Formula, Symmetry, System, Functional, Remark, Result, expt.
tetragonal PbMg2SiSb4, "I-4, no. 82", -, DFT (LDA), -, calculated minimum direct energy gap 0.176 eV, -
orthorhombic Ir5V3, "Amm2, no. 38", -, MS-B86bl, doubtful: it includes the strain energy of another functional's geometry, formation energy per atom -0.54 eV/atom, -
ScZr4TiSi4, P4/m, -, PET-OMat-S (machine-learned potential), -, lowest optical-branch frequency at the BZ center (negative for an imaginary mode) 119.5 cm⁻¹, -
orthorhombic ordered In0.25Ga0.5Al0.25As, "Pmm2, no. 25", -, PET-MAD-S 1.6 (machine-learned potential), -, formation energy per atom -0.46 eV/atom, -
cubic MgBa3Se4, "Pm-3m, no. 221", -, DFT-PBEsol, doubtful: the cell and its end members may not have kept one structure, excess enthalpy over a mechanical mixture of Fm-3m MgSe and Fm-3m BaSe 177.5 meV atom⁻¹, -
GaNbO4, F-43m, -, DFT-PBEsol, doubtful, orientationally averaged effective hole mass (harmonic average) 3.712 m_e, -
orthorhombic AlGa2NP2, "Imm2, no. 44", -3% biaxial strain parallel to (001), DFT (r2SCAN), -, a-axis lattice constant 3.505 Å; b-axis length 3.561 Å; c 15.55 Å; crystallographic density D_x 4.148 g/cc; average distance from each atom to its closest neighbor 2.140 Å; shortest N–X distance (X in the first shell) 1.970 Å, -
cotunnite hafnium dioxide, -, -, DFT-PBEsol, -, calculated minimum direct energy gap 3.291 eV, "HfO2 (monoclinic, P21/c): smallest direct gap = 5.61 eV (powder, 300 K, diffuse reflectance)"
hexagonal Ga2CuAgO4, "P-6m2, no. 187", -, hybrid DFT (HSE06), -, lowest optical-branch frequency at the BZ center (negative for an imaginary mode) 43.10 cm⁻¹, -
tetragonal ordered HgSn0.5Si0.5As2, "I-4, no. 82", +1% biaxial strain parallel to (001), Hartree-Fock+SOC, -, strain energy E_s 1.573 meV atom⁻¹; mean in-plane stress σ_∥ (positive = tensile) 0.968 GPa, -
MgHg3S2Te2, R3m, +1% biaxial strain in the (0001) plane, B3PW91, -, calculated minimum direct energy gap 0.289 eV, -
triclinic BeNa2GeSe3S, "P1, no. 1", +0.75% biaxial strain parallel to (001), DFT (r2SCAN), -, total (electronic + ionic) dielectric constant 9.4, -
tetragonal Zn2Nb3, "I4/mmm, no. 139", -, DFT-PBEsol, -, bulk modulus B 141 GPa, -
orthorhombic Ag2RbH3, "Immm, no. 71", -, hybrid DFT (HSE06), -, calculated electronic band gap 2.04 eV, -
trigonal ScAcTeO6, "P312, no. 149", +1% [0001] uniaxial strain, PBEsol+D3(BJ), -, strain energy E_s 0.475 meV atom⁻¹; uniaxial stress σ (positive in tension) 1.068 GPa, -
hexagonal Ga3PdPt2Mg3, "P-62m, no. 189", -, PET-MAD-S 1.6 (machine-learned potential), -, volume 16.9 Å^3/atom, -
orthorhombic tantalum disilicide (TaSi2), "Fddd, no. 70", applied [100]–[001] shear of +6.75%, DFT-PBEsol, -, lowest optical-branch frequency at the BZ center (negative for an imaginary mode) 139.6 cm⁻¹, -
monoclinic silver(I) carbonate (Ag2CO3), "P21/m, no. 11", applied [001]–[010] shear of +0.75%, DFT-PBEsol, -, calculated minimum direct energy gap 1.165 eV, -
rhombohedral B2NP, "R3m, no. 160", -, SevenNet-l3i5 (machine-learned potential), doubtful: it relaxed to a cell whose proportions differ from the given one's by over 8%, bulk modulus B 273 GPa, -
tetragonal IrLa2CaBa, "P4/mmm, no. 123", -, DFT (r2SCAN), -, "electronic DOS in a window of about ±0.2 eV centered on the Fermi energy 0.751 states/eV per atom; isotropically averaged Drude plasma energy 2.616 eV; bare in-plane plasma frequency ω_p,ab 2.572 eV; c-axis Drude plasma frequency 2.701 eV; directionally averaged resistivity–mean free path product 27.32 10⁻¹⁶ Ω m²; basal-plane ρλ 29.57 10⁻¹⁶ Ω m²", -
monoclinic Sn2HfS5Se, "Cm, no. 8", -3% [001] uniaxial strain, HSE06+D3(BJ), -, calculated electronic band gap 1.37 eV, -
tetragonal TaTlRb2Se4, "I-42m, no. 121", -, r2SCAN+D3(BJ)-ATM, -, volume 33.6 Å^3/atom, -
rhombohedral ordered Mg1.5Zn0.5SnO4, "R-3m, no. 166", -, PET-OMAD-S (machine-learned potential), -, "lowest optical-branch frequency at the BZ center (negative for an imaginary mode) 144.1 cm⁻¹; orientation-averaged phonon thermal conductivity at 300 K 16.31 W m-1 K-1; κ_L (⊥ c, 300 K) 16.09 W m-1 K-1; κ_L along the c axis at 300 K 16.76 W m-1 K-1; isotopically pure lattice thermal conductivity κ_pure at 300 K, averaged over x, y and z 16.82 W m-1 K-1", -
tetragonal vanadium digermanide (VGe2), "I4/mmm, no. 139", applied [001]–[110] shear of +5.4%, DFT (r2SCAN), -, average distance from each atom to its closest neighbor 2.586 Å; shortest V–X distance (X in the first shell) 2.586 Å; largest V–ligand distance in the first coordination shell 2.774 Å, -